- Zn$_{3}$PBr$_{3}$ (Pm): DFT-HSE06 computed smallest direct gap 2.76 eV
- SnEuK$_{2}$I$_{6}$ (C2): DFT-r2SCAN computed smallest direct gap 1.31 eV
- inverse spinel NiFe2O4 (Imma): DFT-HSE06 computed smallest direct gap 3.12 eV, mass density 5.38 g/cc, decomposition energy ΔE$_{d}$ (compound minus competing phases) -42 meV per atom [expt.: NiFe2O4 (trevorite, spinel, Fd-3m): density = 5.165 g/cm³ (natural mineral)]
- wurtzite-stannite CZGSe: DFT-HSE06 computed smallest direct gap 0.94 eV [expt.: Cu2ZnGeSe4 (I-4): band gap = 1.38 eV (powder, diffuse reflectance)]